Calculated properties

- Mg2Si [Pnma], -0.8% uniaxial strain along [001]: BEEF-vdW volume 19.6 Å³ per atom [observed: unstrained Mg2Si (Fm-3m): volume 21.34 Å³/atom (diffraction)]
- Cu2 Fe1 Ni1 [I-4m2, No. 119]: MACE-MPA-0 (machine-learned potential) lowest optical phonon at the zone centre (negative if imaginary) 164.2 cm⁻¹
- Ca1 H1 O2 V1 [P4/mmm, No. 123]: GAM density of states within about 0.4 eV of the Fermi level 0.491 states/eV per atom, largest spin moment on one atom 1.581 μB
- lithium nitride [Pm-3m, No. 221]: CHGNet 0.3.0 (machine-learned potential) volume 15.2 Å³ per atom [observed: Li3N (P6/mmm): volume 11.36 Å³/atom (diffraction)]
- Cd3Be5S4Se4 [P3m1]: MACE-MPA-0 (machine-learned potential) energy of formation -0.67 eV per atom
- ordered AsGaS1.5Te1.5 [R3m, No. 160], -1% biaxial strain in the (0001) plane: r²SCAN+rVV10 energy relative to the unstrained cell 1.513 meV/atom, mean in-plane stress, positive in tension -1.132 GPa
- bismuth dioxide [C2/c, No. 15]: r2SCAN meta-GGA energy of formation -1.13 eV per atom
- B5 C1 Si4 Ti10 [Pm, No. 6]: r²SCAN+D3(BJ) density of states within about 0.4 eV of the Fermi level 0.436 states/eV per atom
- Ba2 Cu1 Ir1 O6 [Fm-3m, No. 225]: DFT-LDA energy of formation -1.95 eV per atom
- CaZrNb2O8 [I-4m2]: rSCAN energy of formation -3.18 eV per atom
- Rb2Li4UO6 [P-3m1]: r²SCAN+D3(BJ)-ATM volume 13.8 Å³ per atom
- Al2 N1 P1 Sn6 [C2/m, No. 12]: HSE06 hybrid DFT computed band gap 0.00 eV